{"compound": "GeBi2Te4", "system": "sheet", "method": "DFT (LDA)", "remark": "doubtful", "ionization energy [eV]": 5.47}
{"compound": "rhombohedral As2BeSn", "space_group": "R3m", "system": "(11-20) face, 4.0 Å slab", "method": "SCAN", "ionization energy [eV]": 5.38}
{"compound": "tetragonal ordered In0.5Ga0.5N", "space_group": "I-42d", "system": "(110) face, 5.1 Å slab", "method": "DFT-PBE", "ionization energy [eV]": 5.18}
{"compound": "stishovite (SiO2)", "space_group": "P42/mnm", "system": "(110) surface, 11.8 Å film", "method": "PBE+D3(BJ)", "ionization energy [eV]": 7.80, "experiment": "SiO2 (amorphous): ionisation energy 9.4 eV"}
{"compound": "Cs2SnCl6", "space_group": "Fm-3m", "system": "(111) surface, 11.5 Å film", "method": "DFT (LDA)", "ionization energy [eV]": 6.96}
{"compound": "hexagonal ordered Si0.5Ge0.5", "space_group": "P-6m2", "system": "(11-20) face, film thickness: 9.8 Å, termination: H", "method": "PBEsol0", "ionization energy [eV]": 5.28}
{"compound": "orthorhombic tin monoxide", "space_group": "Pmn21", "system": "two-dimensional (2D) nanosheet, 4L", "method": "HSEsol", "ionization energy [eV]": 5.60, "experiment": "SnO (P4/nmm): ionisation energy 4.65 eV (film, p-type, measured in air, photoelectron spectroscopy in air)"}
{"compound": "rhombohedral ordered InP0.5As0.5", "space_group": "R3m", "system": "(11-20) face, 10.6 Å slab", "method": "DFT-PBEsol", "ionization energy [eV]": 5.02}
{"compound": "ZnTe", "space_group": "F-43m", "system": "(110) surface, 6.6 Å film", "method": "DFT-PBE", "ionization energy [eV]": 5.25, "experiment": "ionisation energy 5.75 eV ((110) face)"}
{"compound": "theta-alumina", "system": "(100) face, 11.4 Å slab", "method": "DFT (LDA)", "ionization energy [eV]": 7.19}
{"compound": "tetradymite-type Sb2SeTe2", "space_group": "R-3m", "system": "sheet, 3 layers", "method": "RPBE+D3(BJ)", "ionization energy [eV]": 4.60}
{"compound": "monoclinic zirconia", "system": "(100) face, 10.1 Å slab", "method": "DFT-r2SCAN", "ionization energy [eV]": 7.55}